Simulation summary

formula  space group  system  observed  method  remark  result
trigonal CuAgBrI  P3m1  -  -  GW (G₀W₀@HSE06)  -  computed direct band gap 2.268 eV
Zn5HgSiO8  Immm  -  -  WC  -  computed VBM–CBM gap 0.00 eV
monoclinic Pt2HfSe4Te2  Cm  (001) biaxial strain, ε = +2%  -  r2SCAN+D3(BJ)  -  maximum first-shell bond length around tellurium 2.925 Å; ε_zz (z normal to the (001) plane) -2.581 %
orthorhombic InB3N4  Amm2  +1.5% biaxial strain parallel to (010), zero out-of-plane strain  -  DFT (PBEsol)  -  computed direct band gap 0.755 eV
orthorhombic Zn3PbSSe3  Pmm2  uniaxial strain ε = +1% along [010]  -  hybrid DFT (HSE06)  -  maximum first-shell bond length around zinc 2.698 Å
tetragonal Al4FeSc2Ge2  I4/mmm  -  -  hybrid DFT (HSE06)  -  computed VBM–CBM gap 0.00 eV
Mg2SbAs3  Cmc21  at 0.5 GPa  -  mTASK  -  computed direct band gap 1.731 eV
tetragonal Al4Au3La2Ge  P-4m2  uniaxial strain ε = -2% along [100]  -  DFT (PBEsol)  -  volume 20.1 Å³ per atom
monoclinic SnPbMg2Te4  P2/m  -  -  DFT (r2SCAN)  -  ΔH_f -0.66 eV per atom
monoclinic Co4TiZr3Ge4  Pm  uniaxial strain ε = +0.8% along [100]  -  DFT (r2SCAN)  -  a-axis length 6.523 Å; unit cell dimension b 3.883 Å; lattice parameter c 7.097 Å; ρ_calc 7.832 g cm⁻³; average nearest-neighbor distance 2.477 Å; minimum first-shell distance around Zr 2.687 Å
C5H7F2N5  Pnma  -  -  r2SCAN+D3(BJ)+SOC  -  volume 8.8 Å³ per atom
rhombohedral Pb4Mg3S7  R-3m  applied [1-100]–[0001] shear of +1.5%  -  hybrid DFT (HSE06)  -  computed direct band gap 1.358 eV; total energy per atom referenced to zero strain 0.745 meV/atom; tangential stress 0.697 GPa
rhombohedral Pt4GeSe5  R-3m  -  -  PET-OMat-S (machine-learned potential)  -  incompressibility 107 GPa
orthorhombic CoMo  Pnma  -  -  MACE-MPA-0 (machine-learned potential)  -  ΔH_f 0.09 eV per atom
hexagonal Zn2CuPdLa4  P-6m2  -  -  r2SCAN+D3(BJ)  without LO-TO splitting  highest-frequency Γ mode without LO–TO splitting 198 cm^-1
RbIn2TiCl6  R3  +1.5% biaxial strain in the (0001) plane, other dimensions held  -  AM05  -  average DOS within approximately ±0.2 eV of the Fermi level 0.706 states/eV per atom; spin polarisation near the Fermi level 100 %; largest local magnetic moment (spin contribution) 0.956 μB
rhombohedral Cr2MnGeS6  R3  ordered R3 structure with 38% unlike-atom pairs  -  DFT (r2SCAN)  -  ΔH_f -0.77 eV per atom
monoclinic potassium cyanide (KCN)  Cc  pressurized to 0.5 GPa  KCN (cubic, Fm-3m) at ambient pressure: density 1.55 g/cm³ (298 K)  DFT (PBEsol)  -  a-axis length 7.266 Å; unit cell dimension b 4.447 Å; lattice parameter c 8.506 Å; ρ_calc 1.666 g cm⁻³; average nearest-neighbor distance 1.716 Å
tetragonal Cu4Si  I4/m  uniaxial strain ε = -0.5% along [110]  -  DFT (PBEsol)  -  average DOS within approximately ±0.2 eV of the Fermi level 0.259 states/eV per atom; total energy per atom referenced to zero strain 0.154 meV/atom; uniaxial stress σ (positive in tension) -0.723 GPa
monoclinic CuIrS4  P2/m  -  -  DFT (r2SCAN)  -  ΔH_f -0.36 eV per atom
orthorhombic In4NAs3  Pmm2  keeping the In4NP3 lattice  -  DFT (r2SCAN)  -  power reflection coefficient at 589 nm 31.81 %; n(589 nm) 3.444; extinction coefficient k at 589 nm 0.674; n(193 nm) 1.694; extinction coefficient k at 193 nm 2.422
TaFe6Cd  P4/mmm  -  -  PBEsol+DMFT  -  largest paramagnetic-state d-shell local moment at long times 1.721 μB; highest instantaneous on-site magnetic moment of the d electrons 2.278 μB
tetragonal Al2PdCo2IrMn2  P-4m2  -  -  PBEsol+DMFT  -  largest paramagnetic-state d-shell local moment at long times 3.586 μB; highest instantaneous on-site magnetic moment of the d electrons 3.741 μB
hexagonal PbTi4SiN2  P-6m2  -  -  hybrid DFT (HSE06)  -  incompressibility 171 GPa
monoclinic ZnHg2PbSe4  Pm  -  -  optB88-vdW  -  computed VBM–CBM gap 0.00 eV
orthorhombic AlCu2Pt3  Cmmm  -  -  DFT (PBEsol)  -  volume 13.5 Å³ per atom
CdHgS2  R3m  -0.75% biaxial strain in the (10-10) plane  -  hybrid DFT (HSE06)  -  lattice parameter c 20.27 Å; ρ_calc 6.129 g cm⁻³; average nearest-neighbor distance 2.547 Å; minimum first-shell distance around S 2.543 Å; maximum first-shell bond length around sulfur 2.558 Å; ε_zz (z normal to the (10-10) plane) 0.804 %
rhombohedral tantalum(IV) sulfide (TaS2)  R3m  pressurized to 6 GPa  TaS2 (Fmm2) at ambient pressure: volume 35.06 Å³/atom (diffraction)  rVV10  -  volume 18.2 Å³ per atom
tetragonal Pd12Mn3V  P4/mmm  -  -  PBEsol+DMFT  -  largest paramagnetic-state d-shell local moment at long times 4.144 μB; highest instantaneous on-site magnetic moment of the d electrons 4.220 μB
HfMn2Ni9  P4/mmm  -  -  DFT (PBEsol)  -  ΔH_f -0.21 eV per atom
cubic hafnium diselenide (HfSe2)  Pa-3  -  -  rev-vdW-DF2  -  incompressibility 91 GPa
CuAu-ordered Ga2PAs  P-4m2  -2% biaxial strain in the (001) plane  -  DFT-LDA  -  total energy per atom referenced to zero strain 7.281 meV/atom; ⟨σ_∥⟩ (tension positive) -2.846 GPa